self-consistent phonons (a learned potential corrected by r2SCAN, on DFT's structure as the potential relaxed it when warm) run on chalcopyrite ZnSnAs2, temperature: 300 finished: minimum static SCPH frequency in the supercell at room temperature with a machine-learned potential corrected to r2SCAN = 36 cm⁻¹, static-limit frequency of the lowest-lying mode that doubles the unit cell, from SCPH at room temperature with a machine-learned potential corrected to the r2SCAN level = 50 cm⁻¹, lowest static optical phonon frequency at Γ (SCPH, r²SCAN-corrected potential, 300 K) = 64 cm⁻¹, static frequency of the lowest zone-center optical phonon, if polar, at room temperature (SCPH, r2SCAN-corrected potential) = 64 cm⁻¹, σ^A (300 K, SCPH, r²SCAN-corrected MLIP, incl. zero-point motion) = 0.19, V(300 K) from SCPH with an ML potential corrected to r²SCAN = 25.48 Å^3/atom; vs experimental value: volume = 25.04 Å³/atom (diffraction)